Computed values

Compound	Symmetry	Functional	Result	lab value
Na₂B₈O₁₃	#14	rev-vdW-DF2	E_form -2.50 eV per atom	formation enthalpy = -5902.8 kJ/mol (298 K)
tetragonal GeO₂	-	SCAN	a 4.416 Å; c-axis length 2.875 Å	a = 4.396 Å (298 K, X-ray powder diffraction)